DFT results

TiCrAlC (space group P-6m2), P3m1 order with 0% unlike pairs
functional: DFT (PBE)
remark: doubtful: it includes the strain energy of another functional's geometry
energy of formation: -0.44 eV per atom

Al2B4N5P (space group P3m1)
functional: PBE+D3(BJ)
lattice constant a: 2.566 Å
lattice constant c: 21.70 Å
density: 2.660 g/cm³
mean distance to the nearest neighbour: 1.678 Å

Ta2NbWO8 (space group Imm2), +1.6% biaxial strain in the (001) plane
functional: r2SCAN meta-GGA
density of states within about 0.4 eV of the Fermi level: 0.365 states/eV per atom

rhombohedral Y2Sc2InN5 (space group R3m, #160), -4.5% biaxial strain in the (11-20) plane
functional: LAK
remark: doubtful
mean electron mass: 0.39 electron masses

Pb2SeSO6 (space group Pm), -2% biaxial strain in the (010) plane
functional: DFT (PBE)
calculated smallest direct gap: 2.959 eV

orthorhombic Sr2HfTiO6 (space group Amm2, #38), -2.4% biaxial strain in the (001) plane
functional: MACE-MPA-0+D3(BJ) (machine-learned potential)
volume: 12.8 Å³ per atom

orthorhombic RuMo3Si8 (space group Cmmm, #65), +2% uniaxial strain along [010], other dimensions held
functional: DFT (PBEsol)
density of states within about 0.4 eV of the Fermi level: 0.368 states/eV per atom
energy relative to the unstrained cell: 7.607 meV/atom
uniaxial stress, positive in tension: 8.166 GPa

antifluorite rubidium selenide (space group Fm-3m, #225)
functional: DFT (PBEsol)
lattice constant a: 7.956 Å
density: 3.296 g/cm³
mean distance to the nearest neighbour: 3.445 Å
lab value: a = 8.01 Å (quoted from the D'Ans-Lax handbook), density = 3.22 g/cm³ (cubic, 298 K)

trigonal YLiOSe (space group P3m1, #156)
functional: GW (G0W0@PBE)
calculated smallest direct gap: 3.054 eV

orthorhombic Rb3NiSb4 (space group Cmcm, #63)
functional: DFT (PBE)
net moment: 0.00 μB per atom

vacancy-ordered double perovskite cesium tin(IV) chloride
functional: PET-OMat-S (machine-learned potential)
volume: 34.6 Å³ per atom
lab value: volume = 30.77 Å³/atom (diffraction)

monoclinic ordered Ge0.4Si0.6 (space group Cm, #8), -3% biaxial strain in the (010) plane
functional: GFN1-xTB (tight binding)
volume: 22.1 Å³ per atom

Mn3Si (space group Pm-3m)
functional: DFT (PBE)
energy of formation: -0.21 eV per atom
lab value: Mn3Si (Fm-3m): formation enthalpy = -137 kJ/mol (298 K)

monoclinic InGa5As3Sb3 (space group Cm, #8)
functional: DFT-LDA
energy of formation: -0.18 eV per atom

orthorhombic In3PSb2 (space group Imm2, #44), +1.5% uniaxial strain along [100]
functional: revPBE+D3
volume: 32.6 Å³ per atom

InScO3 (space group P63/mmc), +1% biaxial strain in the (0001) plane
functional: DFT (PBEsol)
lattice constant a: 3.459 Å
lattice constant c: 12.42 Å
density: 5.363 g/cm³
mean distance to the nearest neighbour: 2.086 Å
shortest distance from In to its first shell of neighbours: 2.235 Å
longest distance from In to its first shell of neighbours: 2.235 Å

monoclinic GaAsP2Se6 (space group P21, #4)
functional: HSE06@PBE
calculated smallest direct gap: 1.162 eV

trigonal MgCdZn2O4 (space group P3m1, #156), P3m1 order with 20% unlike pairs
functional: SevenNet-0 (machine-learned potential)
volume: 13.4 Å³ per atom

Ti3CoSi8 (space group Pm-3m)
functional: DFT (PBEsol)
Poisson's ratio (Hill average): 0.371
longitudinal speed of sound in a polycrystal: 6.348 km/s
transverse speed of sound in a polycrystal: 2.878 km/s
elastic Debye temperature: 382.6 K

orthorhombic Pt3HgO6 (space group Cmmm, #65)
functional: rSCAN
remark: doubtful
hole mass (harmonic mean over directions): 0.573 m_e

monoclinic ordered Mg0.5Zn0.5Se (space group Cm, #8), -1.2% uniaxial strain along [001]
functional: DFT-LDA
calculated smallest direct gap: 1.618 eV

TiS2 (space group P-3m1), +2.4% biaxial strain in the (0001) plane
functional: PBE+D3(BJ)
remark: doubtful
density of states within about 0.2 eV of the Fermi level: 0.149 states/eV per atom

trigonal ordered PbGe2.5Si2.5 (space group P3m1, #156)
functional: PET-OMat-S (machine-learned potential)
shear modulus (Hill average): 31.59 GPa
Young's modulus (Hill average): 79.78 GPa
elastic constant C11: 102.7 GPa
elastic constant C12: 30.19 GPa
elastic constant C13: 33.31 GPa
elastic constant C33: 105.5 GPa

Ag3NbS4 (space group P-43m)
functional: MACE-MPA-0 (machine-learned potential)
bulk modulus: 22 GPa